Formula  Space group  System  Theory  Remark  Calculated Eg [eV]  lab value
Cs2MgCl4(100) slab  I4/mmm  thickness t = 10.1 Å  DFT-r2SCAN  -  4.9  -
Zr2TiNbN4  P-6m2  -  BEEF-vdW  -  0.0  -
Sc3FeC4  Immm  (010) surface, 4.3 Å film  DFT-HSE06  -  0.0  bulk Sc3FeC4 (Immm): band gap 0 eV (a metal, no gap)
Al7P4As3  R3  -  RS-DDH  -  2.2  -
FeNi6(10-11) slab  R-3  thickness t = 4.1 Å  r²SCAN+rVV10  -  0.0  -
BaCaAl4O8  Pm  -  DD-r²SCANH  -  7.4  -
CaPb2Te3(010) slab  Immm  thickness t = 6.4 Å  HSE12  -  2.1  -
Mg4Ag5Bi(110) slab  P4/mmm  thickness t = 9.5 Å  HISS  -  0.0  -
TeAsCl  P3m1  sheet, 1 layer  HISS  -  2.7  -
Zn3NiO4  Cmmm  -  PBEsol+U  not the ground state  1.9  -
PbCO3  R32  -  RS-DDH  -  5.3  PbCO3 (Pnma): band gap 4.4 eV
Ca2LaN2(11-20) slab  R-3m  thickness t = 3.7 Å  HISS  -  0.0  -
Hf4CN3  P-3m1  -  DFT-HSE06  -  0.0  -
TiSe2(001) slab  Fd-3m  thickness t = 12.6 Å  DFT-r2SCAN  -  0.0  bulk TiSe2 (1T, normal state (1x1x1), P-3m1): band gap 0.08 eV (300 K, ARPES)
Hf2SSe3  Pmn21  2D slab, 3L  HSE06+D3  -  1.2  bulk Hf2SSe3 (alloy, P-3m1): band gap 1.35 eV (300 K, optical absorption edge)
LiSbS(100) slab  P21/m  thickness t = 8.8 Å  DFT-PBEsol  -  0.7  -
perovskite ScVO3  -  -  DFT (LDA)  -  0.0  -
InAl2Sb3(100) slab  C2  thickness t = 6.7 Å  DFT-HSE06  -  0.7  -
RuNiSi  Pnma  -  HSE12s  -  0.0  -
Zr2N  I41/amd  -  WC  -  0.0  -
Mg3S2Se(100) slab  Immm  thickness t = 5.6 Å  HSE12s  -  1.4  -
La5PSb4(110) slab  I4/mmm  thickness t = 12.7 Å  r²SCAN+D4  -  0.0  -
Sc2ZrN3(11-20) slab  P-3m1  thickness t = 9.5 Å  HSE12s  -  0.0  -
Hf3RhCo2Al3(10-10) slab  P-62m  thickness t = 11.9 Å  HSE12s  -  0.0  -